crystal; symmetry; case; functional; average volume per atom [Å3/atom]; experiment
Ta3 W1; P2/m; -; CHGNet 0.3.0 (machine-learned potential); 17.7; -
C1 In1 Nb2; R3m; -; GGA-PBEsol; 15.4; -
Mg1 Pb2 Se4 Sn1; Pm; -; vdW-DF; 35.2; -
Au1 Hf1 Pd4; F-43m; -; BLYP; 17.7; -
S5 Sn2; C2/m; -; HSE; 28.2; -
Mg3Al2O6; R3m; -; PET-MAD-S 1.6 (machine-learned potential); 10.5; -
Bi1 K1 Mg1; P4/nmm; -; PET-MAD-S 1.6 (machine-learned potential); 33.5; -
S2 Sb1; C2/m; (001)-plane biaxial strain: +0.5%; r2SCAN+rVV10+SOC; 23.5; -
Cu3 P1 Se4; P-43m; -; LDA; 19.9; Cu3 P1 Se4 (Pmn21): volume 20.45 Å³/atom (diffraction)
Nb4 Pt1; Fmmm; -; r2SCAN+rVV10; 17.2; -
hexagonal Na₃Sb; P6₃/mmc; under an applied pressure of 8 GPa; GGA-PBEsol; 22.7; Na3Sb (P63/mmc) at ambient pressure: volume 29.48 Å³/atom (diffraction)
Ba2 In3 Mg1; Cm; under an applied pressure of 1 GPa; GGA-PBEsol; 30.7; -
As2 Cd1; I4₁22; (001)-plane biaxial strain: -2%; PET-MAD-S 1.6 (machine-learned potential); 24.9; -
Mn1 Pt1; P4/mmm; (110)-plane biaxial strain: +1.5%; PET-OMat-S (machine-learned potential); 15.2; unstrained Mn1 Pt1 (P4/mmm): volume 13.79 Å³/atom (diffraction)
Ag3 Al1; P6₃/mmc; -; HSE; 17.0; -
Ag1 I1 O3; R3m; -; GGA-PBEsol; 17.0; Ag1 I1 O3 (Pca21): volume 15.94 Å³/atom (diffraction)
Mg2 S1 Se4 Zn3; R3m; (10-10)-plane biaxial strain: -0.8%; r²SCAN; 23.2; -
Ga1 Lu3 N6 Y2; P-6m2; -; MACE-MPA-0 (machine-learned potential); 15.7; -
In1 Li1 Rh2; Fm-3m; -; HSE; 14.7; -
Mg2 P1 Sb3 Si2; C2; -; optB86b-vdW; 27.7; -
zircon LuVO₄; -; -; GGA-PBEsol; 12.7; volume 12.80 Å³/atom (298 K, diffraction)
SrMgS2; P4/mmm; -; PBEsol+SOC; 22.7; -
tungstenite (WS₂); P6₃/mmc; -; LDA; 17.0; volume 17.68 Å³/atom (diffraction)
N1 Zn1; F-43m; -; LDA; 11.0; -
Rh2 W1; Cmcm; -; AM05; 14.1; -
Fe1 O3 Ti1; Amm2; -; GGA-PBEsol; 11.4; Fe1 O3 Ti1 (R-3): volume 10.53 Å³/atom (diffraction)
NaN3; C2/m; -; PET-OMat-S (machine-learned potential); 15.1; -
27R-SiC; R3m; -3% uniaxial strain along [1-100]; GGA-PBEsol; 10.1; unstrained SiC (27-layer polytype, R3m): volume 10.34 Å³/atom (diffraction)
TaNiSi; F-43m; at 5 GPa; HSE12s; 14.4; -
C1 N6 O1; Pnma; -; r2SCAN+D3(BJ)-ATM; 13.3; volume 13.58 Å³/atom (150 K, diffraction)
Al1 Mo2; Fmmm; -; GGA-PBEsol; 15.1; -
Pd3 Pt1 Ti2; Pmm2; -; PET-OMAD-S (machine-learned potential); 14.8; -